CuPt4U (space group F-43m) by rVV10 → V/N 17.9 Å^3/atom
LaPtRhSi2 (space group P4/nmm) by vdW-DF2 → V/N 19.5 Å^3/atom
Cu2ZnSnS4 (space group Pmn21) by PET-OMat-S+D3(BJ) (machine-learned potential) → V/N 19.5 Å^3/atom [measured: Cu2ZnSnS4 (I-4): volume = 20.02 Å³/atom (293 K, diffraction)]
Ba2ZnO3 (space group Immm) by GGA-PBEsol → V/N 17.1 Å^3/atom [measured: Ba2ZnO3 (C2/c): volume = 17.36 Å³/atom (diffraction)]
AgCdMgSc3 (space group I4/mmm), under biaxial strain of -1% in the (110) plane by HSE → V/N 21.5 Å^3/atom
GaS2V (space group R-3m) by PET-OMAD-S (machine-learned potential) → V/N 17.0 Å^3/atom
BeHgPbSe4 (space group I-4) by PET-OMAD-S (machine-learned potential) → V/N 25.9 Å^3/atom
B4C4La (space group P-6m2), under biaxial strain of +2.4% in the (0001) plane by r²SCAN → V/N 13.6 Å^3/atom
PdTa4 (space group Fmmm) by MACE-MPA-0 (machine-learned potential) → V/N 17.6 Å^3/atom
GaMg2Zr (space group I4/mmm) by PET-OMAD-S (machine-learned potential) → V/N 20.1 Å^3/atom
HfGeSi2O8 (space group P3) by MACE-MPA-0 (machine-learned potential) → V/N 18.8 Å^3/atom
lapieite (CuNiS3Sb) by r²SCAN → V/N 18.7 Å^3/atom
CaO8Rb2Se2 (space group R-3m) by revTPSS → V/N 16.0 Å^3/atom
Pt6SnTa (space group P4/mmm) by PET-OMat-S (machine-learned potential) → V/N 16.4 Å^3/atom
Al2Mn3Sn (space group Cmmm) by r²SCAN (remark: doubtful) → V/N 15.2 Å^3/atom
C3Mo4Ta2 (space group C2/m), C2/m ordering, 44% unlike pairs by r²SCAN → V/N 13.0 Å^3/atom
Cu5Ge (space group C2/m) by MACE-MPA-0 (machine-learned potential) → V/N 12.5 Å^3/atom
Al2As4Ga5Sb3 (space group R3m) by r²SCAN → V/N 25.5 Å^3/atom
CoGa8La2 (space group P4/mmm) by GGA-PBEsol → V/N 19.2 Å^3/atom
Cu2LiY2 (space group P4/mbm), pressurized to 2 GPa by HISS → V/N 21.3 Å^3/atom
orthorhombic SiSe2 (space group Ibam), -3% biaxial strain in the (001) plane by rev-vdW-DF2 → V/N 26.1 Å^3/atom [measured: unstrained SiSe2 (Ibam): volume = 28.25 Å³/atom (diffraction)]
TiVGe4 (space group F222) by GGA-PBEsol → V/N 14.9 Å^3/atom
HfSnTaTe6 (space group P3m1) by rev-vdW-DF2 → V/N 29.7 Å^3/atom
ZnGa2Po4 (space group C2) by PET-MAD-S 1.6 (machine-learned potential) → V/N 33.0 Å^3/atom